triclinic C2H8ClNOGe (space group P-1, No. 2), at 4.5 GPa; rVV10; cell volume per atom 8.7 Å³ per atom
trigonal Zn5MgS6 (space group P3m1, No. 156); DFT-PBEsol; cell volume per atom 19.8 Å³ per atom
C6H8Br4Hg2N2 (space group P-1); r2SCAN+D4; cell volume per atom 15.4 Å³ per atom; vs measured: volume = 15.39 Å³/atom (100 K, diffraction)
TaPd (space group Pm-3m); LDA+SOC; cell volume per atom 15.9 Å³ per atom
Ti2Fe3Al (space group P4/mmm); DFT (r2SCAN); cell volume per atom 12.3 Å³ per atom
beta-ZrSi (space group Cmcm), -3% uniaxial strain along [001]; PET-OMat-S (machine-learned potential); cell volume per atom 17.5 Å³ per atom; vs measured: unstrained ZrSi (Cmcm): volume = 17.49 Å³/atom (diffraction)
tetragonal ordered PtNiGe0.5Si0.5 (space group P4mm, No. 99); r2SCAN-L; cell volume per atom 13.4 Å³ per atom
tetragonal InPt2Ti2 (space group P4/mbm, No. 127); DFT (r2SCAN); cell volume per atom 17.1 Å³ per atom